When N3 Nb2 V1 (P-6m2) is calculated with GGA-PBE, the E_form is -1.3 eV atom⁻¹. When In3As2Sb (Pm) is calculated with PBE+D3(BJ) (remark: doubtful: it includes the strain energy of another functional's geometry), the E_form is -0.1 eV atom⁻¹. Experiment gives Ca1 Li2 (P63/mmc) a formation enthalpy of -8.701 kJ/mol (solution calorimetry in liquid Sn). When Ca1 Li2 (Fd-3m) is calculated with r2SCAN meta-GGA, the E_form is 0.0 eV atom⁻¹. We ran GGA-PBEsol on ordered ZnGa₁.₅Al₀.₅O₄ (R-3m) and found that its E_form is -2.1 eV atom⁻¹. We ran r2SCAN+D3(BJ) on Bi1 Sb1 Te1 (P3m1) (remark: doubtful: it includes the strain energy of another functional's geometry) and found that its E_form is -0.1 eV atom⁻¹. We ran PBE+D3(BJ) on ordered W₀.₅Mo₀.₅Se₂ (P2₁/m) and found that its E_form is -0.5 eV atom⁻¹. When C6 Hf5 Nb1 (C2/m) is calculated with r2SCAN meta-GGA, the E_form is -1.1 eV atom⁻¹. We ran GGA-PBE on Cd1 O6 Rb2 S1 Se1 (R-3m) and found that its E_form is -1.3 eV atom⁻¹. When ordered HfTa₀.₅Nb₀.₅C₂ (C2/m) is calculated with MACE-MPA-0 (machine-learned potential), the E_form is -0.9 eV atom⁻¹. We ran PBE+D3(BJ) on S4 W1 Zr1 (P-6m2) and found that its E_form is -1.1 eV atom⁻¹. When Hf1 O3 Zn1 (R3c) is calculated with GGA-PBEsol (remark: doubtful), the E_form is -2.7 eV atom⁻¹. When Hf1 O7 Sr3 Ti1 (I4mm) is calculated with GGA-PBEsol, the E_form is -3.3 eV atom⁻¹. When ordered Mg₀.₄Cd₀.₂Zn₀.₄O (R3m) is calculated with GGA-PBE, the E_form is -1.8 eV atom⁻¹. When Ni1 Pd1 Sn2 (P2₁/m) is calculated with PET-OMat-S (machine-learned potential), the E_form is -0.4 eV atom⁻¹. When TaWC2 (Imma) is calculated with GGA-PBE, the E_form is -0.2 eV atom⁻¹. We ran PBE+D3(BJ) on As2 Bi1 Cl2 V1 (P-6m2) and found that its E_form is -0.2 eV atom⁻¹. When C4 Nb2 Ta1 Ti1 (P2/m) is calculated with r2SCAN meta-GGA, the E_form is -0.8 eV atom⁻¹. We ran MACE-MPA-0 (machine-learned potential) on SnCdO2 (P4/nmm) (remark: doubtful: it includes the strain energy of another functional's geometry) and found that its E_form is -1.1 eV atom⁻¹. We ran DFT-LDA on Ga3PAs2 (I-4m2) and found that its E_form is -0.3 eV atom⁻¹. When Ag2 In1 Lu1 (Fm-3m) is calculated with GGA-PBEsol, the E_form is -0.4 eV atom⁻¹. We ran PET-OMat-S (machine-learned potential) on Ag4 Cu1 Ni1 Sn2 (Pm) and found that its E_form is 0.0 eV atom⁻¹. We ran GGA-PBE on Mg1 Pb4 S1 Se4 (I4mm) and found that its E_form is -0.7 eV atom⁻¹. When magnesium silicon nitride (MgSiN₂) (R-3m) is calculated with PBE+D3(BJ) (remark: doubtful: it includes the strain energy of another functional's geometry), the E_form is -1.1 eV atom⁻¹. When ordered MoSSe₀.₂₅Te₀.₇₅ (Pm) is calculated with r2SCAN+D3(BJ), the E_form is -0.7 eV atom⁻¹. When ZrGe3Si2N8 (Pm) is calculated with GGA-PBEsol (remark: doubtful: it includes the strain energy of another functional's geometry), the E_form is -0.6 eV atom⁻¹. We ran GGA-PBE on Al6 As4 P1 Sb1 (R3) and found that its E_form is -0.4 eV atom⁻¹. When S4 Ta1 W1 (P-6m2) is calculated with PET-OMat-S (machine-learned potential) (remark: doubtful: it includes the strain energy of another functional's geometry), the E_form is -0.9 eV atom⁻¹. We ran rVV10 on Se4 Sn1 Ti1 (P3m1) (P3m1 order with 50% unlike pairs) and found that its E_form is -0.6 eV atom⁻¹. We ran LAK on La2 O6 Pt1 Si1 (P4/mmm) (remark: doubtful: it includes the strain energy of another functional's geometry) and found that its E_form is -2.6 eV atom⁻¹. When Ag1 Mo3 (P2/m) is calculated with PET-MAD-S 1.6 (machine-learned potential), the E_form is 0.4 eV atom⁻¹. We ran PET-OMat-S (machine-learned potential) on Ag1 Al2 Co1 (P4/mmm) and found that its E_form is -0.3 eV atom⁻¹. When ReRu (P3m1) is calculated with optB86b-vdW (remark: doubtful: it includes the strain energy of another functional's geometry), the E_form is -0.1 eV atom⁻¹.